Computed values

According to Tersoff (force field), ordered Ge₀.₇₅Si₀.₂₅ [C2/m] (-1% (001) biaxial strain) has a minimum optical phonon frequency ω_min at the Γ point (imaginary modes negative) of 113.3 cm^-1.
At the DFT-LDA level, a 2D form of GeSe (remark: doubtful) shows a conduction-band effective mass of 0.12 m_0.
At the GLLB-SC level, a sheet of In4TeSeS2 (-1% uniaxial strain in its plane, at right angles to a shortest lattice vector) shows a hole eff. mass (directional harmonic avg.) of 0.297 m_0.
According to DFT (PBEsol), Co₈NbTi₂W [Pmm2] (+2% biaxial strain in (010), no Poisson relaxation) has a mean nearest-neighbor separation of 2.460 Å, a minimum distance from W to its nearest neighbors of 2.730 Å and a largest W–ligand distance in the first coordination shell of 2.891 Å.
According to SevenNet-l3i5 (machine-learned potential), KLiTa2O6 [R3] (+0.75% biaxial strain in the (0001) plane) (remark: doubtful) has an average volume per atom of 13 Å3/atom.
According to PET-OMat-S (machine-learned potential), rock-salt SeSn [Fm-3m] ([001] axis strained uniaxially by -1.5%) has an E_strain of 2.436 meV per atom and a uniaxial stress (+ tensile, − compressive) of -1.919 GPa.
At the DFT (PBE) level, CrNi₅Y₂ [R3m] shows an E_form of -0.3 eV per atom.
Measurements on unstrained CNb (Fm-3m) find a zone-centre TO phonon of 17 THz (zone-centre optical mode, TO and LO not distinguished). At the DFT (PBE) level, CNb [Fm-3m] (at the lattice parameters of HfC) (remark: doubtful; without LO-TO splitting) shows a highest phonon wavenumber at q = 0 (without LO–TO splitting) of 401 cm^-1.
According to r2SCAN meta-GGA, LiO₅PV [Aem2] has a largest local spin magnetic moment μ_spin of 1.040 Bohr magnetons.
At the r2SCAN meta-GGA level, CaWO3 [Pm-3m] (at 6 GPa) shows an a-axis lattice constant of 3.915 Å, a crystallographic density Dx of 7.523 g/cc, a mean nearest-neighbor separation of 2.120 Å, a minimum distance from O to its nearest neighbors of 1.958 Å, a largest O–ligand distance in the first coordination shell of 1.958 Å and a volumetric change of -2.595 %.
According to DFT (PBEsol), a sheet of TaWS4 has a mean nearest-neighbor separation of 2.415 Å, a height difference Δz between the highest and lowest atoms of 3.126 Å, an a-axis lattice constant of 3.231 Å, a b-axis lattice constant of 5.611 Å and an average distance from the W site to its 6 nearest neighbors of 2.412 Å.
At the DFT (PBE) level, CoNi₃Si₄ [R3] shows a mean density of states in a window of roughly ±0.2 eV centred on EF of 0.305 states/eV per atom.
According to DFT (PBEsol), Ba2YCu3O8 [P4/mmm] has a mean density of states in a window of roughly ±0.4 eV centred on EF of 0.487 states/eV per atom.
According to DFT (PBEsol), Al₂GaIn₃N₆ [P3m1] (+1.2% (11-20) biaxial strain) has a theoretical minimum vertical band gap of 0.425 eV.
As measured, Pd2Si (P-62m) at ambient pressure has a band gap of 0 eV (a metal, no gap). According to r2SCAN meta-GGA, Pd₂Si [P6₃/mmc] (10 GPa) has a theoretical band gap of 0.0 eV.
According to HSE06@PBE, BiLi₂NbO₆ [R-3] (+1.5% (0001) biaxial strain) has a theoretical band gap of 2.6 eV.
According to DFT (PBE), CuGaSSe [Aem2] has a mean density of states in a window of roughly ±0.4 eV centred on EF of 0.064 states/eV per atom and an energy per atom referenced to the I212121 atomic arrangement of 32.22 meV per atom.
At the PET-MAD-S 1.6 (machine-learned potential) level, S₅TaV [Pm] (remark: without LO-TO splitting) shows a highest phonon wavenumber at q = 0 (without LO–TO splitting) of 410 cm^-1.
At the HSE06@PBE level, Al₂LaLuO₆ [R32] shows a theoretical minimum vertical band gap of 7.063 eV.
According to DFT (PBEsol), Al₃Ga₂InN₆ [P3m1] has a theoretical band gap of 1.1 eV.
In the lab, unstrained Ba2O4Zr (I4/mmm) shows a volume of 17.16 Å³/atom (diffraction). At the DFT (PBE) level, Ruddlesden-Popper Ba₂O₄Zr [I4/mmm] ([110] axis strained uniaxially by +3%) shows an average volume per atom of 18 Å3/atom.
At the HSE03 level, Mg₂O₆SiTi [Cm] (at the lattice parameters of Mg₂SiGeO₆) shows a theoretical band gap of 5.0 eV.
Experiment gives unstrained O2Ti (rutile, P42/mnm) a band gap of 3.0 eV (bulk). According to revPBE, rutile O₂Ti ([001] axis strained uniaxially by -1.2%) has a theoretical band gap of 1.9 eV.
At the PBEsol+D3 level, a 2D form of CdI₂ shows a minimum optical phonon frequency ω_min at the Γ point (imaginary modes negative) of 58.90 cm^-1.
According to DFT-LDA, ordered Ge₀.₂₅Si₀.₇₅ [P3m1] (+1% (10-10) biaxial strain) has a c-axis lattice parameter of 6.413 Å, a crystallographic density Dx of 3.161 g/cc, a mean nearest-neighbor separation of 2.362 Å, a minimum distance from Ge to its nearest neighbors of 2.371 Å, a largest Ge–ligand distance in the first coordination shell of 2.414 Å and an out-of-plane strain normal to (10-10) of -0.443 %.
According to DFT (PBE), ordered PtGe₀.₂₅Si₀.₇₅ [Pm] (-0.5% (001) biaxial strain) has an average volume per atom of 16 Å3/atom.
According to HSE06@PBE, Al2TeO6 [P42/mnm] has a theoretical minimum vertical band gap of 3.583 eV.
At the HSE06@PBE level, MgSe₃Zn₂ [Pmm2] shows a theoretical band gap of 2.5 eV.
According to DFT (PBEsol), FeGaO₆P₂ [R3m] has a net magnetic moment μ of 0.5 μ_B/atom.
At the SevenNet-0 (machine-learned potential) level, CGeOSn [P3m1] (remark: without LO-TO splitting) shows a highest phonon wavenumber at q = 0 (without LO–TO splitting) of 515 cm^-1.
At the MACE-MPA-0 (machine-learned potential) level, CSi₃Y₅ [P6₃/mcm] (ε = +3.6% along [1-100], all other strain components zero) shows an E_strain of 10.08 meV per atom and a uniaxial stress (+ tensile, − compressive) of 3.925 GPa.
At the DFT (PBEsol) level, ordered ZnSe₀.₅Te₀.₅ [P3m1] (-1% (11-20) biaxial strain) shows a minimum optical phonon frequency ω_min at the Γ point (imaginary modes negative) of 41.87 cm^-1.